[r2SCAN meta-GGA] MgLa2GeO6 (R-3), +2% uniaxial strain along [11-20]: volume per atom = 12 Å^3/atom
[DFT-LDA] ZnNaAs (P-6m2): volume per atom = 21 Å^3/atom
[DFT (PBEsol)] Zn2CaS2Te (P3m1): volume per atom = 26 Å^3/atom
[r²SCAN+SOC] GaZnPdRh (Cmm2): volume per atom = 14 Å^3/atom
[rMS-RPBEl] GaAl2CuLa (I4mm), +1.5% biaxial strain in the (001) plane: volume per atom = 20 Å^3/atom
[HSE06+D3(BJ)] TaSe2 (R-3m), +2% biaxial strain in the (0001) plane: volume per atom = 21 Å^3/atom [experiment: unstrained TaSe2 (P63/mmc): volume = 21.58 Å³/atom (diffraction)]
[SevenNet-l3i5 (machine-learned potential)] Cd2GeTe4 (I-4): volume per atom = 35 Å^3/atom
[PET-MAD-S 1.6 (machine-learned potential)] Lu6P3TeSe2 (C2/m): volume per atom = 22 Å^3/atom
[r2SCAN meta-GGA] Hg2Zn3S2Te3 (R3m), -0.5% biaxial strain in the (10-10) plane: volume per atom = 27 Å^3/atom
[HSE06 hybrid DFT] SrS3 (P-421m): volume per atom = 23 Å^3/atom
[HSE06 hybrid DFT] Mg4Hg2S3Se3 (P3m1): volume per atom = 26 Å^3/atom
[DFT (PBEsol)] In2RbCsI6 (Cm): volume per atom = 52 Å^3/atom
[r²SCAN+SOC] Pb3Sn3C4Ge2 (Cm): volume per atom = 21 Å^3/atom
[HSEsol] FeMn3Hf2 (R-3m) (remark: doubtful): volume per atom = 17 Å^3/atom
[r²SCAN+rVV10] BeZnSi2As4 (I-4): volume per atom = 20 Å^3/atom
[DFT (PBEsol)] Hg3ZnS3Te (Pmn21): volume per atom = 26 Å^3/atom
[DFT-LDA] Ga4SbP3 (P-43m): volume per atom = 22 Å^3/atom
[r2SCAN meta-GGA] Pd2LaBaP2 (P-3m1): volume per atom = 23 Å^3/atom
[PET-OMat-S (machine-learned potential)] HgZnSeTe (P3m1): volume per atom = 30 Å^3/atom
[BLYP] PdTl2F6 (Fm-3m): volume per atom = 20 Å^3/atom
[r²SCAN+rVV10] GeSnS3Te (P3m1): volume per atom = 23 Å^3/atom
[r²SCAN+rVV10] ordered TlI0.5Cl0.5 (Amm2), -0.5% biaxial strain in the (001) plane: volume per atom = 34 Å^3/atom
[vdW-DF3-opt2] Al2GaSb3 (C222): volume per atom = 29 Å^3/atom
[GAM] Sc3AgGa2 (P4/mmm): volume per atom = 20 Å^3/atom
[optB88-vdW] C40 TaGe2 (P6422): volume per atom = 17 Å^3/atom [experiment: volume = 15.79 Å³/atom (diffraction)]
[TM] AlB3N4 (P-43m), at 4 GPa: volume per atom = 7 Å^3/atom
[PET-OMAD-S (machine-learned potential)] Ba6SSe3Te2 (C2/m): volume per atom = 37 Å^3/atom
[r2SCAN meta-GGA] Cs2GeCl4Br2 (I4/mmm): volume per atom = 32 Å^3/atom
[r²SCAN+D3(BJ)] 1T-NbS2 (P-3m1): volume per atom = 19 Å^3/atom
[r2SCAN meta-GGA] MgAs2O4 (C2/m) (remark: doubtful: two programs disagree under PBEsol): volume per atom = 15 Å^3/atom
[PET-OMAD-S (machine-learned potential)] W2B (I4/mcm), -1.5% biaxial strain in the (110) plane: volume per atom = 12 Å^3/atom [experiment: unstrained W2B (I4/mcm): volume = 12.26 Å³/atom (diffraction)]
[DFT (PBEsol)] Co2NiGeSi2 (P4mm): volume per atom = 11 Å^3/atom